DFT results

We ran r²SCAN on Sr2GeO4 (strontium orthogermanate) (space group I4/mmm) (-1% biaxial strain in the (001) plane) (remark: without LO-TO splitting) and found that its highest zone-center phonon frequency is 647 cm⁻¹.
We ran PBEsol on ordered Rb0.5Cs0.25K0.25AgS (space group C2/m) (+2% biaxial strain in the (100) plane, other dimensions held) (remark: without LO-TO splitting) and found that its highest zone-center phonon frequency is 253 cm⁻¹.
We ran vdW-DF3-opt2 on Al1 Ge1 Te3 (space group P-31m) (remark: without LO-TO splitting) and found that its highest zone-center phonon frequency is 283 cm⁻¹.
When rhombohedral boron nitride (-1% biaxial strain in the (0001) plane) is calculated with rev-vdW-DF2 (remark: without LO-TO splitting), the highest zone-center phonon frequency is 1400 cm⁻¹. When unstrained BN (rhombohedral, ABC stacking, R3m) is measured, the highest zone-centre phonon is 1366 cm⁻¹ (powder, Raman spectroscopy).